Computed values

With rev-vdW-DF2, we obtain for Al1 B2 Ga1 N4 (space group Pmm2) a volume per atom of 10 Å³/atom.

With MACE-MPA-0 (machine-learned potential), we obtain for the titanium tantalum carbide TiTaC2 (space group P4/mmm) (ε = +2% along [100], all other strain components zero) (remark: without LO-TO splitting) a maximum zone-center phonon frequency (no LO-TO splitting) of 576 cm^-1.

With DFT-r2SCAN, we obtain for Hg1 S2 Se2 Zn3 (space group Pmm2) an electron effective mass of 0.12 m_e.

With PET-MAD-S 1.6 (machine-learned potential), we obtain for CdZn4S5 (space group I-4m2) (+1% biaxial strain in the (110) plane) a volume per atom of 21 Å³/atom.

With rev-vdW-DF2, we obtain for B1 N1 (space group Fmm2) (remark: without LO-TO splitting) a maximum zone-center phonon frequency (no LO-TO splitting) of 1342 cm^-1. As measured, B1 N1 (hexagonal, AA' stacking, P63/mmc) has a highest zone-centre phonon of 1366 cm⁻¹ (Raman spectroscopy).

Calculations on Lu1 O7 Si2 Y1 (space group C2/c) with DFT-PBEsol yield a calculated electronic band gap of 4.7 eV.

Calculations on the tantalum niobium carbide Ta4NbC5 (space group I4/mmm) (P = 2 GPa) with DFT-PBE yield an electronic density of states near the Fermi level (within about 0.2 eV) of 0.322 states/eV per atom.

Calculations on Cu3Au-type PtNi3 with DFT (LDA) yield an electronic density of states near the Fermi level (within about 0.2 eV) of 1.760 states/eV per atom, a spin polarization P close to the Fermi level of -61.91 % and a largest local magnetic moment (spin contribution) of 0.665 μ_B.

With DFT-PBEsol, we obtain for the potassium lanthanum tin oxide KLaSn2O6 (space group P4/mmm) (uniaxial strain ∥ [001]: -1%) an energy difference ΔE with respect to the unstrained lattice of 1.118 meV/atom and a uniaxial stress (+ tensile, − compressive) of -2.675 GPa.

Calculations on Sc2S2Se (space group P-3m1) with PBE+D3(BJ) yield a directionally averaged hole effective mass (harmonic mean) of 1.172 m_e, an arithmetic mean of the Voigt and Reuss shear moduli of 4.91 GPa, a Young's modulus (Voigt–Reuss–Hill average) of 13.91 GPa, a C11 of 52.64 GPa and a C12 of 29.05 GPa.

With LAK, we obtain for Mn3 O6 Se1 (space group R3) (remark: doubtful: it includes the strain energy of another functional's geometry) an E_f of -1.6 eV per atom.

With DFT-r2SCAN, we obtain for O3 P2 (space group P42/mcm) an electronic density of states near the Fermi level (within about 0.2 eV) of 0.168 states/eV per atom.

With GW (G0W0@PBEsol), we obtain for Cs1 Li1 O1 S1 (space group P3m1) a calculated minimum direct band gap of 2.507 eV.

With Vashishta (force field), we obtain for O2 Si1 (space group Pna21) (biaxially strained by +1.5% in the (001) plane) an energy difference ΔE with respect to the unstrained lattice of 1.144 meV/atom and an average of the two in-plane principal stresses (tension taken as positive) of 0.812 GPa.

With SCAN, we obtain for Ni4 S5 Sb3 (space group R3) an electronic density of states near the Fermi level (within about 0.4 eV) of 0.518 states/eV per atom.

With DFT-PBE, we obtain for the manganese chromium titanium oxide MnCr2TiO6 (space group R3) a magnetic moment of 0.1 μB per atom.